Simulation summary

NdS (Fm3̄m, no. 225), uniaxial strain ε = +1.2% along [001]
functional: HSE06 hybrid DFT
net magnetic moment: 1.55 μB per atom

Pb3Nb2O8 (C2)
functional: DFT (PBEsol)
volume: 15.7 Å³ per atom

FeBiI (Pmn2₁, no. 31), uniaxial strain ε = -1.5% along [001]
functional: PET-OMat-S (machine-learned potential)
energy relative to the unstrained cell: 1.909 meV/atom
uniaxial stress, positive in tension: -1.486 GPa

La2Co2AlAs (P4mm), +0.5% biaxial strain in the (001) plane
functional: DFT (PBE)
net magnetic moment: 0.15 μB per atom

HfVS4, sheet
functional: DFT (PBEsol)
work function: 5.80 eV

WMoTe4, sheet, +0.8% biaxial strain in its plane
functional: PW91
mean electron effective mass: 0.40 electron masses

Cs2S (Fm-3m)
functional: DFT (PBE)
volume: 46.4 Å³ per atom
experiment: Cs2S (Pnma): volume = 39.93 Å³/atom (diffraction)

GeSi₃C₃Sn (Pmm2, no. 25)
functional: DFT (PBE)
volume: 13.8 Å³ per atom

CdSiO₃ (Pmn2₁, no. 31), at p = 2 GPa
functional: PET-OMAD-S (machine-learned potential)
volume: 12.1 Å³ per atom
experiment: CdSiO3 (P21/c) at ambient pressure: volume = 12.62 Å³/atom (293 K, diffraction)

ScTeCl, atomically thin sheet, uniaxial ε = +2% along the shortest lattice translation
functional: DFT (PBEsol)
electron affinity: 4.96 eV

CsBa₂ (P6₃/mmc, no. 194)
functional: DFT (PBE)
theoretical band gap: 0.00 eV

SnCd3Zn4O8 (Cm)
functional: DFT (PBEsol)
volume: 13.7 Å³ per atom

IrPt (Pm-3m), on the lattice of CoPt
functional: vdW-DF-cx
density of states within about 0.2 eV of the Fermi level: 1.247 states/eV per atom

CdIn2Se4 (I-42m), at 4.5 GPa
functional: DFT (PBE)
lattice constant a: 5.706 Å
lattice constant c: 11.44 Å
density: 5.867 g/cm³
mean distance to the nearest neighbour: 2.603 Å
shortest distance from In to its first shell of neighbours: 2.597 Å
longest distance from In to its first shell of neighbours: 2.597 Å
experiment: CdIn2Se4 (tetragonal pseudocubic, P-42m) at ambient pressure: density = 5.54 g/cm³

BiPb₂TaO₆ (Pmm2, no. 25)
functional: r2SCAN meta-GGA
mean electron effective mass: 0.57 electron masses

Ba₂YNbO₆ (Fm3̄m, no. 225)
functional: PBE0
theoretical band gap: 5.15 eV
experiment: band gap = 3.8 eV (powder, diffuse reflectance)